{"compound": "corundum-type gallium oxide", "system": "(0001) facet, 4.5 Å film", "method": "PBE0@PBE", "calculated Eg^dir [eV]": 4.918, "experimental value": "bulk Ga2O3 (α (corundum), R-3c): smallest direct gap 5.3 eV"}
{"compound": "Pb4TeS2Se", "space_group": "Pmmm", "method": "DFT (PBEsol)", "Debye temperature from elastic constants [K]": 205.6}
{"compound": "cubic Mo3Ni", "space_group": "Pm-3m", "system": "(111) facet, 6.6 Å film", "method": "DFT (PBE)", "calculated band gap [eV]": 0.00}
{"compound": "ullmannite-type NiSbSe", "system": "(001) facet, 12.1 Å film", "method": "DFT (r2SCAN)", "calculated band gap [eV]": 0.00}
{"compound": "ZrTe", "space_group": "P-6m2", "method": "PET-OMAD-S (machine-learned potential)", "mean atomic volume [Å3/atom]": 23.4, "experimental value": "volume 23.68 Å³/atom (diffraction)"}
{"compound": "orthorhombic ordered Sn0.25Ge0.5Si0.25O2", "space_group": "Pmmm", "method": "DFT (PBE)", "bulk modulus B0 [GPa]": 209}
{"compound": "rhombohedral ScIn2GaO6", "space_group": "R3", "system": "Pb dopant on a Ga site, 1 in 4", "method": "revPBE", "M_tot per cell [μB]": 0.926, "largest local magnetic moment (spin contribution) [μB]": 0.219}
{"compound": "tetragonal Li3Cl2I", "space_group": "I4/mmm", "system": "(110) facet, 13.7 Å film", "method": "DFT (r2SCAN)", "slab thickness between the outermost nuclei [angstrom]": 12.01}
{"compound": "hexagonal ordered GaTe0.5Se0.5", "space_group": "P-6m2", "system": "neutral Se-on-Te antisite defect, 32-atom cell", "method": "PBE0@PBE", "calculated widest band gap in the vicinity of the Fermi level [eV]": 1.438, "calculated energy of the lowest unoccupied state relative to the highest occupied state [eV]": 1.438, "experimental value": "GaTe0.5Se0.5 (alloy, monoclinic, C2/m): band gap 1.8 eV (nanostructure, photoluminescence)"}
{"compound": "Ag3Au", "system": "(111)-cut slab, about 9 Å thick, with Al for the outermost Au", "method": "DFT (PBE)", "work function φ [eV]": 4.62}
{"compound": "2H-MoSe2", "space_group": "P63/mmc", "system": "Ta substituting for Mo, under +3.6% of biaxial strain in the (0001) plane, 1 in 8", "method": "DFT (PBEsol)", "remark": "doubtful", "M_tot per cell [μB]": 0.014, "largest local magnetic moment (spin contribution) [μB]": 0.003}
{"compound": "MgCd3S2Se2", "space_group": "Cm", "method": "DFT (PBEsol)", "bulk modulus B0 [GPa]": 55}
{"compound": "trigonal InAl2As3", "space_group": "P3m1", "system": "(11-20) facet, 4.1 Å film", "method": "WC", "calculated Eg^dir [eV]": 1.974}
{"compound": "2H-SiC", "space_group": "P63mc", "method": "HSE06@PBE", "calculated band gap [eV]": 3.17, "experimental value": "band gap 3.33 eV (2H, indirect, exciton gap)"}
{"compound": "half-Heusler TaFeSb", "method": "DFT (r2SCAN)", "formation enthalpy [eV/atom]": -0.19}
{"compound": "3R-molybdenum disulfide", "space_group": "R3m", "system": "two-dimensional structure, 1 layer", "method": "DFT (r2SCAN)", "CBM effective mass [m0]": 0.46}
{"compound": "cubic perovskite CaSnO3", "space_group": "Pm-3m", "method": "DFT (PBE)", "Hill shear modulus [GPa]": 82.04, "Hill-averaged Young's modulus [GPa]": 207.7, "elastic stiffness constant C11 [GPa]": 291.5, "elastic stiffness constant C12 [GPa]": 76.25, "elastic stiffness constant C44 [GPa]": 68.33, "Hill-averaged Poisson ratio": 0.266, "experimental value": "CaSnO3 (Pnma): shear modulus 89.3 GPa (powder, ultrasonic interferometry)"}
{"compound": "trigonal ordered Mg0.5Zn0.5Te", "space_group": "P3m1", "system": "(11-20) facet, 8.8 Å film", "method": "DFT (PBE)", "conduction band minimum below the vacuum level [eV]": 3.27}
{"compound": "orthorhombic ordered Zr0.5Ti0.5Si2", "space_group": "F222", "system": "(110) facet, 8.6 Å film", "method": "DFT (PBEsol)", "work function φ [eV]": 4.10}
{"compound": "cubic Li2RhGa", "space_group": "F-43m", "method": "DFT (PBE)", "calculated band gap [eV]": 0.00}
{"compound": "orthorhombic ordered HgS0.2Te0.8", "space_group": "Imm2", "system": "(100) facet, 4.5 Å film", "method": "DFT (PBEsol)", "mean nearest-neighbour distance [angstrom]": 2.645, "slab thickness between the outermost nuclei [angstrom]": 3.215, "closest atom–atom distance [angstrom]": 2.468}
{"compound": "orthorhombic FeCoB2", "space_group": "Pmn21", "system": "(100) facet, 9.0 Å film", "method": "DFT (PBEsol)", "surface energy σ [J m⁻²]": 3.41}
{"compound": "monoclinic Bi5SbTe9", "space_group": "Cm", "system": "two-dimensional structure, 2 layers", "method": "PBE+D3(BJ)", "conduction band minimum below the vacuum level [eV]": 4.37}
{"compound": "α′-CoFe", "method": "PET-OMat-S (machine-learned potential)", "mean atomic volume [Å3/atom]": 11.5, "experimental value": "volume 11.66 Å³/atom (diffraction)"}